Simulation summary

Compound, Space group, Case, Functional, Remark, Result, experiment
CsGeTeS2, P1, -, MACE-MPA-0 (machine-learned potential), -, ΔEf -0.59 eV atom⁻¹, -
Mg-Au-Sn compound MgAu2Sn, Pm, -, WC, -, calculated Eg 0.00 eV, -
Hf2RuZn, Fm-3m, -, r2SCAN, -, calculated Eg 0.00 eV, -
Y-Ag compound YAg, Cmcm, -, PBEsol, -, ΔEf -0.32 eV atom⁻¹, YAg (Pm-3m): formation enthalpy -53.6 kJ/mol
CuGa3As2Se2, P-4m2, lattice fixed to that of CuAl3As2Se2, HSE06, -, calculated Eg 1.03 eV, -
Au2P2Se3O, Cm, -, rVV10, -, lowest zone-center optical phonon frequency (negative if imaginary) 46.61 cm⁻¹, -
ordered CdS0.6Te0.4, I-4m2, -, r2SCAN, -, cell volume per atom 29.0 Å^3/atom, -
Ag-Pd-Sn compound AgPd2Sn, P4/mmm, -, WC, doubtful: it includes the strain energy of another functional's geometry, "E_mix (ref. Pd3Sn and Ag3Sn, both Pm-3m) -1.622 meV/atom", -
GaAl3As2PSb, Pm, +1% biaxial strain in the (001) plane, M11, -, calculated minimum vertical band gap 4.959 eV, -
gallium antimonide (GaSb), R-3m, uniaxially strained by +2% along [0001], HSE06, -, calculated Eg 0.40 eV, "unstrained GaSb (zinc blende, F-43m): band gap 0.72 eV (300 K, optical absorption)"
VCu3, Pm-3m, -, PBEsol, -, net magnetization 0.74 μ_B/atom, -
AuGeAs2, C2/m, -, MACE-MPA-0 (machine-learned potential), -, bulk modulus B0 56 GPa, -
La5LiS8, I-4, -, TASK, -, electron effective mass m* 0.73 m_e, -
BaInGeH, P3m1, -, PET-OMAD-S (machine-learned potential), -, cell volume per atom 23.1 Å^3/atom, -
Ga2SiTe, I-42d, -, r2SCAN, doubtful, ⟨ε∞⟩ 12.29; long-wavelength index of refraction (isotropic average) 3.506, -
Ta2Mn, I4/mcm, -, PBEsol, -, electronic density of states near the Fermi level (within about 0.4 eV) 1.245 states/eV per atom; spin polarization ratio near the Fermi energy 1.47 %; arithmetic mean of the Voigt and Reuss shear moduli 44.82 GPa; VRH-averaged elastic modulus E 126.0 GPa; single-crystal elastic constant C11 291.1 GPa; single-crystal elastic constant C12 201.7 GPa, -
Ba2LaRuO6 (barium lanthanum ruthenium oxide), P-1, "biaxial ε∥ = -0.5%, (100) plane", r2SCAN, not the ground state; without LO-TO splitting, highest phonon wavenumber at q = 0 (without LO–TO splitting) 744 cm⁻¹, -
Nb-Pt compound NbPt2, Immm, uniaxially strained by +2% along [010], HSE06, -, lowest zone-center optical phonon frequency (negative if imaginary) 103.0 cm⁻¹, -
AgAlSnTe2S2, C2, -, LDA, -, cell volume per atom 27.0 Å^3/atom, -
NaLaIn2Br6, R3, -, HSE06, -, calculated Eg 4.25 eV, -
c-boron nitride, -, -, HSE06+BSE, -, RI at 589 nm (incl. excitons) 2.252, "refractive index 2.117 (cubic (zincblende), at 589 nm, 300 K)"
ordered AgCl0.75Br0.25, I-42m, uniaxially strained by -0.75% along [001], HISS, -, calculated minimum vertical band gap 3.230 eV, -
TlZnInCl6, P312, -, PET-MAD-S 1.6 (machine-learned potential), -, ΔEf -1.36 eV atom⁻¹, -
Ti-Cu-Pd-Al compound Ti2CuPdAl2, C2/m, lattice fixed to that of Zr2CuPdAl2, HISS, -, net magnetization 0.62 μ_B/atom, -
Y3CoAl3Sn2, P-62m, -, optB88-vdW, -, ΔEf -0.66 eV atom⁻¹, -
NbRu5Si4 (niobium ruthenium silicide), P4/mmm, -, r²SCAN+rVV10, doubtful: it includes the strain energy of another functional's geometry, ΔEf -0.60 eV atom⁻¹, -
LiInS2, R3m, -, r2SCAN, without LO-TO splitting, highest phonon wavenumber at q = 0 (without LO–TO splitting) 407 cm⁻¹, "LiInS2 (Pna21): highest zone-centre phonon 400 cm⁻¹ (at room temperature, by infrared reflectivity, on a single crystal)"
In4As2PSb, I-4, "biaxial ε∥ = +1%, (001) plane", GFN1-xTB (tight binding), -, strain energy Es 0.765 meV/atom; average in-plane stress (tensile positive) 0.421 GPa, -
Sc4SiSe3, I4/mmm, +2% uniaxial strain along [100], PBEsol, without LO-TO splitting, highest phonon wavenumber at q = 0 (without LO–TO splitting) 362 cm⁻¹, -
Y-Lu-Co compound YLu3Co4, Cm, -, PBEsol, -, cell volume per atom 18.1 Å^3/atom, -
Pb2GeSi2, R-3m, -, r2SCAN, -, cell volume per atom 28.1 Å^3/atom, -
ordered MnS0.8Se0.2, Cm, lattice fixed to that of Cd5S4Se, r2SCAN, -, maximum local spin moment 4.586 μ_B, -